| compound | symmetry | system | method | remark | result | experiment |
|---|---|---|---|---|---|---|
| CLi | Immm | +3% uniaxial strain parallel to [001] | r²SCAN | - | calculated E_g (direct) 3.821 eV | - |
| NiPdPt2Si4 | Pm | at 4 gigapascals | LDA | - | density of states N(E) averaged over approximately E_F ± 0.2 eV 0.259 states/eV per atom | - |
| AgAlCuPt | Pmmm | under biaxial strain of +2% in the (001) plane | SCAN | - | density of states N(E) averaged over approximately E_F ± 0.2 eV 0.355 states/eV per atom; mean carrier speed at the Fermi energy 7.247 10⁵ m/s | - |
| Ba3Mn2O8 | R-3m | - | revPBE | - | net spin moment 0.31 μ_B/atom | - |
| CTaW | P3m1 | - | LAK | - | density of states N(E) averaged over approximately E_F ± 0.2 eV 0.322 states/eV per atom; mean carrier speed at the Fermi energy 6.900 10⁵ m/s | - |
| Sr2BiNbO6 | Pmm2 | - | HSE06@PBE | - | calculated bandgap 2.79 eV | - |
| BaHf2O6Pb | Cm | - | r²SCAN | - | calculated E_g (direct) 4.433 eV | - |
| GeO6Te2 | P21/c | +1% uniaxial strain parallel to [001] | PBE0@PBE | - | calculated E_g (direct) 6.133 eV | - |
| FeInLi2O4 | F222 | - | GGA-PBE | - | largest atomic spin magnetic moment 3.847 μ_B | - |
| Pb8STe7 | Pmmm | - | GGA-PBEsol | doubtful | m_h* (harmonic average over directions) 0.093 m₀ | - |
| Co2NiPd | Cmmm | - | revTPSS | - | density of states N(E) averaged over approximately E_F ± 0.2 eV 0.910 states/eV per atom; mean carrier speed at the Fermi energy 3.598 10⁵ m/s; spin polarization around the Fermi energy -69.65 %; largest atomic spin magnetic moment 1.808 μ_B | - |
| CaO8Sc2Si2 | P-3c1 | under biaxial strain of -2.4% in the (0001) plane | GGA-PBE | - | a 5.241 Å; lattice parameter c 15.87 Å; mass density 2.764 g/cm^3; mean NN distance 1.744 Å; minimum first-shell coordination distance d_min of Ca 2.406 Å; d_max from Ca to its first coordination shell 2.406 Å | - |
| Ca3Ag3PAs2 | P-6 | - | PET-OMat-S (machine-learned potential) | - | bulk elastic modulus 61 GPa | - |
| w-BN | - | under biaxial strain of -0.8% in the (11-20) plane | GGA-PBE | - | calculated E_g (direct) 8.305 eV | BN (hexagonal (h-BN), P63/mmc): smallest direct gap = 6.4 eV (film, 300 K, photocurrent spectroscopy) |
| HfO4Zr | Pc | under biaxial strain of -3% in the (001) plane | HSE06@PBE | - | calculated E_g (direct) 6.068 eV | - |
| HfZrC2 | R-3m | - | optB88-vdW | doubtful: it includes the strain energy of another functional's geometry | enthalpy of formation -1.05 eV per atom | - |